Task: estimate the the learned potential PET-OMATPES, at its own relaxed structure and not DFT's result for FeTi<sub>2</sub>N<sub>3</sub> [No. 160].
Answer: MLIP-relaxed volume 10.01 A^3/atom, MLIP formation energy (MLIP-relaxed structures) -1.285 eV atom⁻¹ and energy relative to competing phases from a machine-learning potential at its own optimized geometries 12 meV atom⁻¹

Task: estimate the the learned potential PET-OMATPES, at its own relaxed structure and not DFT's result for Zn<sub>4</sub>Fe<sub>4</sub>N<sub>7</sub> [No. 216].
Answer: MLIP-relaxed volume 10.82 A^3/atom, MLIP formation energy (MLIP-relaxed structures) 0.102 eV atom⁻¹ and energy relative to competing phases from a machine-learning potential at its own optimized geometries 118 meV atom⁻¹

Q: What does the learned potential PET-MAD, at its own relaxed structure and not DFT's give for KTiAs [P4/nmm]?
A: The MLIP-relaxed volume is 24.88 A^3/atom, the MLIP formation energy (MLIP-relaxed structures) is -0.699 eV atom⁻¹ and the energy relative to competing phases from a machine-learning potential at its own optimized geometries is 120 meV atom⁻¹.

Task: estimate the the learned potential PET-MAD, at its own relaxed structure and not DFT's result for TiRuP2 [P63/mmc].
Answer: MLIP-relaxed volume 14.58 A^3/atom, MLIP formation energy (MLIP-relaxed structures) -0.770 eV atom⁻¹ and energy relative to competing phases from a machine-learning potential at its own optimized geometries 243 meV atom⁻¹

Q: What does the learned potential PET-MAD, at its own relaxed structure and not DFT's give for AgTiO<sub>3</sub> [No. 167]?
A: The MLIP-relaxed volume is 11.09 A^3/atom, the MLIP formation energy (MLIP-relaxed structures) is -1.888 eV atom⁻¹ and the energy relative to competing phases from a machine-learning potential at its own optimized geometries is 177 meV atom⁻¹.

Q: What does the learned potential PET-OMATPES, at its own relaxed structure and not DFT's give for Mo<sub>3</sub>Ni<sub>3</sub>Ge<sub>2</sub>Si [No. 189]?
A: The MLIP-relaxed volume is 13.07 A^3/atom, the MLIP formation energy (MLIP-relaxed structures) is -0.254 eV atom⁻¹ and the energy relative to competing phases from a machine-learning potential at its own optimized geometries is 52 meV atom⁻¹.

Task: estimate the the learned potential PET-OMATPES, at its own relaxed structure and not DFT's result for NaFePt<sub>2</sub>O<sub>6</sub> [No. 11].
Answer: MLIP-relaxed volume 13.12 A^3/atom, MLIP formation energy (MLIP-relaxed structures) -0.987 eV atom⁻¹ and energy relative to competing phases from a machine-learning potential at its own optimized geometries 76 meV atom⁻¹

Task: estimate the the learned potential PET-OMATPES, at its own relaxed structure and not DFT's result for K2NiAs2 [Cmcm].
Answer: MLIP-relaxed volume 26.44 A^3/atom, MLIP formation energy (MLIP-relaxed structures) -0.570 eV atom⁻¹ and energy relative to competing phases from a machine-learning potential at its own optimized geometries -30 meV atom⁻¹
Measurements on it find a volume of 26.32 Å³/atom (diffraction).

Q: What does the learned potential PET-OMATPES, at its own relaxed structure and not DFT's give for Ti4Ni2Be3 [I4mm]?
A: The MLIP-relaxed volume is 12.44 A^3/atom, the MLIP formation energy (MLIP-relaxed structures) is -0.225 eV atom⁻¹ and the energy relative to competing phases from a machine-learning potential at its own optimized geometries is 104 meV atom⁻¹.

Task: estimate the the learned potential PET-MAD, at its own relaxed structure and not DFT's result for CsCd<sub>2</sub>AlTe<sub>4</sub> [No. 3].
Answer: MLIP-relaxed volume 43.29 A^3/atom, MLIP formation energy (MLIP-relaxed structures) -0.742 eV atom⁻¹ and energy relative to competing phases from a machine-learning potential at its own optimized geometries 66 meV atom⁻¹

Task: estimate the the learned potential PET-MAD, at its own relaxed structure and not DFT's result for NaGaTi<sub>2</sub>O<sub>6</sub> [No. 26].
Answer: MLIP-relaxed volume 10.17 A^3/atom, MLIP formation energy (MLIP-relaxed structures) -2.743 eV atom⁻¹ and energy relative to competing phases from a machine-learning potential at its own optimized geometries 108 meV atom⁻¹

Task: estimate the the learned potential PET-OMATPES, at its own relaxed structure and not DFT's result for PbU<sub>2</sub>O<sub>4</sub>F<sub>4</sub> [No. 12].
Answer: MLIP-relaxed volume 15.82 A^3/atom, MLIP formation energy (MLIP-relaxed structures) -3.347 eV atom⁻¹ and energy relative to competing phases from a machine-learning potential at its own optimized geometries 17 meV atom⁻¹